First-principles data

Within r2SCAN, harmonic, monoclinic Zn₁₆Ti₇GeO₃₂ in C2 is found to have a min ω_opt(Γ) (r2SCAN, < 0 if imaginary) of 87 cm⁻¹, a r2SCAN wavenumber of the highest optical mode at Γ excluding the non-analytical term of 716 cm⁻¹, a r2SCAN frequency of the softest cell-doubling mode (imaginary shown as negative) of 66 cm⁻¹, a max. imag. phonon freq. (r2SCAN, listed as negative, 0 if none) of 0 cm⁻¹, a highest frequency in the r²SCAN phonon dispersion of 728 cm⁻¹ and a mode-averaged phonon frequency ω_avg from the r2SCAN meta-GGA of 344 cm⁻¹.
beta-Al₂TiO₅ in Cmcm was studied in derived from a search for surface states (r2SCAN), where its surface band gap as a percentage of the bulk gap at the semi-local level equals 98 %.
Within r²SCAN, a (010)-oriented surface of clinohedrite (CaZnSiO₄·H₂O) is found to have a surface formation energy of 0.7 J/m^2.
Within r²SCAN, rhombohedral Fe₈RuSe₁₅ in R3 is found to have a crystal density of 7.48 g/cm³, an energy above the lowest-energy combination of other phases of 243 meV per atom and an atomisation energy per atom of 3.54 eV per atom.
Interstitial Al in SrGa4O7 in C2/c was studied in r²SCAN (remark: with one Ga atom pushed out of its site, may include the filling of a band), where its insertion voltage for a single Al atom equals -0.06 V.
zinc-blende GaP in F-43m was studied in r²SCAN, where its shear elastic modulus equals 58 GPa and its E equals 142 GPa. Experimentally, GaP (F-43m) has a shear modulus of 55.3 GPa (isotropic average of measured elastic constants) and a Young's modulus of 140 GPa.
triclinic NdZr₁₅O₃₂ in P1 was studied in PBE0, where its V/N equals 12 Å³/atom.
Within the study of adsorption in the RPA (on RPBE's orbitals and structures), the (0001) surface of TiCrC2 in P63/mmc is found to have an E_top − E_other for CO (RPA, most favorable other site) of 0.27 eV.
Within r²SCAN, La5Si3O13 in P63/m is found to have a bulk modulus K of 126 GPa.
cubic Pd₃₂N in Pm3̄m (NSP calculation) was studied in r²SCAN, where its crystal density equals 11.67 g/cm³, its atomisation energy per atom equals 4.07 eV per atom and its DOS at the Fermi level equals 1.78 per eV per atom.
Within r²SCAN, a rhombohedral Y₂Zn₁₆In(0001) slab in R3m (remark: on the YZn3 side of (0001), C next to Y, H to Y and Zn) is found to have a dissociation barrier of adsorbed CH₄ (r2SCAN) of 1.37 eV, a kinetic barrier to dissociative adsorption of CH₄ gas with the r2SCAN meta-GGA of 1.179 eV and a r2SCAN transition-state energy for CH₄ dissociation of 1.18 eV.
monoclinic Ag₂PdPt₃S₈ in P2/m was studied in HSE, where its calculated VBM–CBM gap equals 1.0 eV.